Calculated properties

cubic TiAl3, sheared by +3% between the [110] and [001] axes by HSEsol → calculated E_gap 0.0 eV [expt.: unstrained TiAl3 (phase not stated): band gap 0 eV (metallic, no gap)]
Ca2PtCu3 [R-3m] by r²SCAN → resistivity ρ at 300 K 25 μΩ cm
Y2CrN [R-3m], +1.5% biaxial strain in the (0001) plane by GGA-PBEsol → density of electronic states g(E) within roughly 0.2 eV on either side of the Fermi level 0.720 states/eV per atom, Fermi-surface average of vF 2.725 10⁵ m/s, spin polarization ratio near the Fermi energy 18.33 %, highest spin magnetic moment among all atomic sites 3.597 μ_B, strain energy 4.373 meV per atom, avg. in-plane stress (+ = tension) 2.564 GPa
Ba2MgO3 [P-3m1] by HSE → density 5.723 g/cm3, average nearest-neighbour interatomic distance 2.517 Å, lattice parameter a 3.591 Å, unit-cell parameter c 9.012 Å, average of the 6 shortest interatomic distances from the Ba site 2.673 Å
Ba2HFCl2 [P-4m2] by GGA-PBEsol → calculated direct band gap 3.734 eV
anatase (TiO2) by PBE0 → calculated E_gap 4.5 eV [expt.: band gap 3.2 eV (anatase, bulk)]
Nb2VRh [P4/mmm], +1.5% equibiaxial strain in (001) by r²SCAN → lowest zone-center optical phonon frequency (negative if imaginary) 114.2 cm^-1
Al4CO4 [Cmc21], +1% equibiaxial strain in (001) by r²SCAN → lattice parameter a 5.795 Å, b lattice parameter 8.624 Å, unit-cell parameter c 9.017 Å, density 2.711 g/cm3, average nearest-neighbour interatomic distance 1.806 Å, shortest C nearest-neighbour distance 1.905 Å [expt.: Al4CO4 (Cmc21): a = 5.76, b = 8.537, c = 9.121 Å (diffraction, on the paper's own axes)]
ScIrPtSn [I-4m2] by PET-MAD-S 1.6 (machine-learned potential) → lowest zone-center optical phonon frequency (negative if imaginary) 93.08 cm^-1
Pd4CuIn [P3m1] by HSE (remark: doubtful) → total magnetic moment per atom 0.1 Bohr magnetons per atom
SrIr2B2N [I4/mmm], at 5 GPa by r²SCAN → atomic volume 12 Å^3/atom
Ti2PtAl3 [R-3m] by EAM (force field) (remark: doubtful: it relaxed to a cell whose proportions differ from the given one's by over 8%) → Voigt–Reuss–Hill shear modulus 26.36 GPa, aggregate Young's modulus Y (VRH) 72.46 GPa, elastic modulus C11 132.3 GPa, elastic modulus C12 80.33 GPa, elastic modulus C13 79.69 GPa, elastic modulus C33 123.2 GPa